DFT results

AlF5Mn (Cmcm)
functional: r2SCAN+U
volume: 12.1 Å³ per atom
lab value: volume 12.03 Å³/atom (diffraction)

Ba2N3Ta (Cmc2_1)
functional: DFT (r2SCAN)
volume: 21.1 Å³ per atom

C2GeLi2N4 (P-3m1)
functional: r2SCAN+rVV10
volume: 11.7 Å³ per atom

NiOsTi2 (Fm-3m)
functional: DFT (r2SCAN)
volume: 14.1 Å³ per atom

Ni16Cu6Si7 (Fm-3m), no spin
functional: DFT (r2SCAN)
volume: 11.2 Å³ per atom

LiPO3 (Aem2)
functional: DFT (r2SCAN)
volume: 11.9 Å³ per atom
lab value: LiPO3 (P21/c): volume 11.91 Å³/atom (diffraction)

As2Br9Rb3 (P-3m1)
functional: r2SCAN+rVV10
volume: 32.2 Å³ per atom

LiMn4CrO6 (C2)
functional: r2SCAN+U
volume: 10.2 Å³ per atom

HfHg (Imma)
functional: DFT (r2SCAN)
volume: 21.1 Å³ per atom

AuMn4Pt (P4/mmm)
functional: DFT (r2SCAN)
volume: 15.2 Å³ per atom

Br6CrCs2Na (Fm-3m)
functional: DFT (PBE)
volume: 33.7 Å³ per atom

CoLa2O6V (P2_1/c)
functional: r2SCAN+U
volume: 12.1 Å³ per atom